DFT results

## tetragonal magnesium copper tin selenide (MgCu₂SnSe₄) [I-4]
HSE06 results
computed minimum direct band gap: 0.986 eV

## rock-salt YN [Fm-3m], -1.5% biaxial strain in the (111) plane
RS-DDH results
computed minimum direct band gap: 1.175 eV
experiment: unstrained YN (Fm-3m): smallest direct gap = 1.45 eV (powder, optical absorption edge)